Calculated properties

crystal; space group; measured; functional; average volume per atom [Å^3/atom]
CoSiF8; P-43m; -; r2SCAN+U; 15.9
BePO₃F; R3, No. 146; -; r2SCAN; 17.4
TiCuGe; Pnma, No. 62; -; PBE; 14.7
CaFeOS; P6₃mc, No. 186; volume 17.29 Å³/atom (293 K, diffraction); PBE; 16.9
Sr₆NiCdSn; Immm, No. 71; -; r2SCAN; 37.1
VWC₂; P6₃/mmc, No. 194; -; r2SCAN; 10.0
NaAgI₂; P4/mmm, No. 123; -; r2SCAN; 30.7
MnPuF₆; Cmcm, No. 63; -; r2SCAN+U; 20.7
GdNiSb; F-43m, No. 216; -; r2SCAN; 21.6
Ti3RhIr2Bi3; Imm2; -; r2SCAN+rVV10; 20.2
Li₃TaS₄; I-43m, No. 217; -; HSE06; 19.5
NbVCl₄F₂; C2/m, No. 12; -; r2SCAN+U; 21.9